Calculated properties

With HSE, we obtain for chalcopyrite magnesium silicon arsenide a calculated least direct gap of 1.80 eV. Experiment gives it a band gap of 1.83 eV.